Computed values

Compound, Space group, System, Theory, Remark, Calculated energy band gap [eV], lab value
Hf5Pd3, #123, in the unit cell of Hf5Ni3, PBEsol+SOC, -, 0.00, -
Cd5MgS4TeSe, #6, -, LC-ωPBE, -, 6.28, -
Ga2Al2P3As, #42, -, TASK, -, 2.27, -
hcp titanium, -, "+2.4% biaxial strain parallel to (10-10), zero out-of-plane strain", AM05, -, 0.00, "unstrained Ti (P63/mmc): band gap = 0 eV (a metal, no gap)"
In6P3AsSb2, P3m1, -0.5% uniaxial strain along [1-100], HSE, -, 0.00, -
LiScSe2, #164, in the unit cell of LiScS2, WC, -, 0.53, -
GeSbTe3, #160, -, HSE03+SOC, -, 0.00, -
TiFeO3, #38, -, PBEsol+SOC, -, 0.00, -
Li6Ag2B, #225, -, SCAN, -, 0.00, -
La2ZnPtO6, R-3, -, HSE, -, 3.50, -
Cu2ZnSnSe3Te, Cm, -, HSEsol+SOC, doubtful, 0.33, -
L12 Fe3Pt, -, "(110) biaxial strain, ε = +1.2%", r²SCAN, -, 0.00, -
GaAl3AsSb3, #160, -, PBEsol0, -, 1.49, -
potassium hexafluorotantalate, #166, -, CAM-B3LYP+SOC, -, 11.67, -
Cs2SnBr4I2, #139, -, r²SCAN, -, 1.14, "Cs2SnBr4I2 (alloy, Fm-3m): optical gap = 1.63 eV (film, UV-vis-NIR absorption edge)"
CdMgZn3S2Te3, #8, -, r²SCAN+rVV10, -, 1.78, -